When Hf2TiSe3Te3 (P3m1) is calculated with v2-sregTM, the density of states N(E) averaged over approximately EF ± 0.2 eV is 0.253 states/eV per atom.
We ran DFT (LDA) on VTiSi (I4/mmm) and found that its density of states N(E) averaged over approximately EF ± 0.2 eV is 0.874 states/eV per atom.
We ran DFT (LDA) on NaO2F2 (C2/m) and found that its density of states N(E) averaged over approximately EF ± 0.2 eV is 0.369 states/eV per atom.
We ran WC on NiAs-type IrSb and found that its density of states N(E) averaged over approximately EF ± 0.2 eV is 0.489 states/eV per atom and its ⟨vF⟩ is 7.254 10⁵ m/s.
We ran DFT-HSE06 on PbHfO3 (R3m) and found that its lattice parameter along the a axis is 5.831 Å, its cell length c is 7.244 Å, its calculated density is 10.13 g cm⁻³ and its average nearest-neighbour interatomic distance is 2.104 Å.
When Li2CuBi (Cmcm) is calculated with DFT-HSE06, the min. optical phonon freq. at Γ (imag. as negative) is 39.28 1/cm.
When ZrTi3S7Se (P3m1) (on the lattice of ZrSn3S7Se) is calculated with r²SCAN+rVV10, the calculated band gap is 0.3 eV.
We ran MACE-MPA-0 (machine-learned potential) on Nb3N2 (R-3c) and found that its elastic stiffness constant C44 is 143.5 GPa, its ν_VRH is 0.297, its longitudinal sound speed in the polycrystalline material is 7.513 km s⁻¹, its aggregate shear-wave velocity VS is 4.039 km s⁻¹ and its ΘD (elastic) is 576.4 K.
When Mg2Ir2P (P4/mbm) is calculated with DFT-HSE06, the V/N is 16 Å³/atom.
When ordered InP0.6As0.4 (Imm2) is calculated with DFT-r2SCAN, the calculated band gap is 0.6 eV. Experiment gives InP0.6As0.4 (alloy, F-43m) a band gap of 0.93 eV (film, 4 K, photoluminescence).
When ordered Mg2NBr0.5I0.5 (R-3m) is calculated with TM, the calculated band gap is 0.8 eV.
When Sc3Ru2In3 (P-62m) is calculated with DFT-PBEsol, the K0 is 103 GPa.